DFT results

| compound | symmetry | case | theory | remark | result | experiment |
|---|---|---|---|---|---|---|
| Ba3Au2Zn2P4 | P-3m1 | Ga substituting for Zn, 1 in 8 | HSE | doubtful: it includes the strain energy of another functional's geometry | substitution energy E_sub 0.61 eV | - |
| barium strontium oxide BaSr₂O₃ | Immm | (100) surface, film thickness 7.4 Å | GGA-PBEsol | - | VBM depth below vacuum 3.01 eV | - |
| C1 N5 O2 Rb1 | P1 | silicon dopant on a nitrogen site (Si(N)) (site 4 of 5), 1/20 substitution | HSE | - | theoretical maximum bandgap in the neighbourhood of the Fermi energy 2.084 eV; theoretical HOMO-LUMO energy gap ΔEHL 2.084 eV; cell spin magnetic moment 1 μ_B; largest single-site spin moment (m_max) 0.665 μ_B | - |
| (110)-oriented intermetallic ZrTiCu surface | I4mm | film thickness 8.6 Å | r²SCAN | - | WF 3.86 eV | - |
| NaCa2AgBr6 | R3 | Mg substituting for Ca (site 1 of 2), 1 in 6 | HSE | - | theoretical maximum bandgap in the neighbourhood of the Fermi energy 4.509 eV; theoretical HOMO-LUMO energy gap ΔEHL 4.509 eV | - |
| scheelite SrWO4 | I41/a | - | HSE | - | unit-cell parameter a 5.447 Å; cell parameter along the c axis 11.99 Å | a = 5.414, c = 11.93 Å (powder, X-ray diffraction) |
| mercury molybdenum oxide Hg₂Mo₂O₇ | P1̄ | potassium dopant on a mercury site (K(Hg)) (site 2 of 2), 1/8 substitution | rMS-RPBEl | - | cell spin magnetic moment 1 μ_B; largest single-site spin moment (m_max) 0.363 μ_B | - |
| titanium tantalum zinc carbide TiTaZnC | - | (112̄0) slab, around 9 Å in thickness, indices relative to the ordered structure's axes | BLYP | - | average DOS within approximately ±0.2 eV of the Fermi level 0.637 states/eV per atom | - |
| Mg2Pd3Sb | P-3m1 | neutral Mg-on-Sb antisite, 36-atom cell, from the pure elements | PET-OMat-S (machine-learned potential) | - | E_form -0.49 eV | - |
| Ga1 In7 S2 Se6 | P1 | neutral native gallium interstitial (Gaᵢ), 32 atoms per supercell, pure elements as reference | PET-OMat-S (machine-learned potential) | doubtful: it includes the strain energy of another functional's geometry | E_form 1.07 eV | - |
| TiRh2Al8 | Immm | neutral Al vacancy (next to 7 Al, 3 Rh and 1 Ti), 33-atom cell | r2SCAN+SOC | - | average DOS within approximately ±0.4 eV of the Fermi level 0.399 states/eV per atom | - |
| yttrium scandium selenide Y₄ScSe₇ | Cm | neutral scandium-on-yttrium antisite defect (Sc(Y)) (site 2 of 4), 36 atoms per supercell, pure elements as reference | r²SCAN | - | E_form 0.56 eV | - |
| lanthanum lead carbide La₃PbC | R3̄m | bismuth dopant on a lead site (Bi(Pb)), 1/7 substitution | r²SCAN | - | substitution energy E_sub -0.33 eV | - |
| PdZrF6 | R-3 | - | GGA-PBEsol | - | unit-cell parameter a 5.795 Å; cell parameter along the c axis 14.37 Å | - |
| MoCoSi | F-43m | (110) surface, 9.7 Å film | GGA-PBEsol | - | WF 4.75 eV | - |
| B1 ZrN | - | calcium dopant on a zirconium site (Ca(Zr)), 1/27 substitution | GGA-PBEsol | doubtful | substitution energy E_sub 1.20 eV | - |
| Cl1 F1 Rb1 | I4/mmm | - | vdW-DF-cx | - | ΔHf -2.15 eV atom⁻¹ | - |
| nickel rhodium fluoride NiRhF₆ | R3̄ | - | HSE | - | largest single-site spin moment (m_max) 1.789 μ_B | - |
| (110)-oriented Ag1 Bi3 Br2 O4 surface | Amm2 | film thickness 7.8 Å | HSE | - | theoretical band gap 2.86 eV | - |
| Ba4Ca3MgGe4 | Pm | - | PET-OMAD-S (machine-learned potential) | - | isotropic aggregate VS 2.031 km/s; Debye temperature from elastic constants 214.1 K | - |
| Ge2 Ru7 Si5 | P4/mmm | aluminum dopant on a silicon site (Al(Si)) (site 2 of 3), dopant: Al, 20% | LDA (VWN) | - | average DOS within approximately ±0.4 eV of the Fermi level 0.232 states/eV per atom | - |
| strontium gold silicide SrAuSi | P6̄m2 | lithium dopant on a gold site (Li(Au)), 1/8 substitution | r²SCAN | - | unit-cell parameter a 4.301 Å; cell parameter along the c axis 4.615 Å; average of the 3 shortest interatomic distances from the doping site 2.568 Å; relative change in volume per atom 0.265 % | - |
| rocksalt NaH | - | - | DFT-LDA | - | ΔHf -0.30 eV atom⁻¹ | formation enthalpy -56.3 kJ/mol (rock-salt, 298 K) |
| intermetallic IrAu₈ | I4/mmm | copper dopant on a gold site (Cu(Au)) (next to 11 Au and 1 Ir), dopant: Cu, 4.17% | vdW-DF-cx | - | average DOS within approximately ±0.4 eV of the Fermi level 0.563 states/eV per atom | - |
| Ac2 Br2 Si1 | - | neutral bromine-site vacancy (V(Br)) in a sheet, 35 atoms per supercell | HSE | doubtful: the k-mesh, or the interpolation on it, may be too coarse | theoretical maximum bandgap in the neighbourhood of the Fermi energy 0.643 eV | - |
| barium gold oxide BaAuO₂ | R3̄m | (112̄0) surface, film thickness 10.4 Å | SG4 | - | average DOS within approximately ±0.2 eV of the Fermi level 1.603 states/eV per atom | - |
| strontium calcium selenide SrCa₃Se₄ | Imma | - | r²SCAN | - | ΔHf -2.32 eV atom⁻¹ | - |
| intermetallic PdCo₂AuIn₆ | Pm | - | SCAN | doubtful: it includes the strain energy of another functional's geometry | ΔHf -0.15 eV atom⁻¹ | - |
| SnGeO2 | P4/nmm | - | HSE | - | theoretical maximum bandgap in the neighbourhood of the Fermi energy 1.254 eV; theoretical HOMO-LUMO energy gap ΔEHL 1.254 eV | - |
| cerium aluminum germanide CeAl₂Ge₂ | P3̄m1 | neutral aluminum-site vacancy (V(Al)), 30 atoms per supercell, pure elements as reference | BEEF-vdW | doubtful: it includes the strain energy of another functional's geometry | E_form 0.40 eV | - |
| intermetallic La₃Pt₂ | R3̄ | - | r2SCAN+SOC | - | average DOS within approximately ±0.4 eV of the Fermi level 0.894 states/eV per atom | - |
| cadmium tin oxide Cd₂SnO₄ | Pbam | lithium dopant on a cadmium site (Li(Cd)), 1/8 substitution | GGA-PBEsol | - | cell spin magnetic moment 0.953 μ_B; largest single-site spin moment (m_max) 0.158 μ_B | - |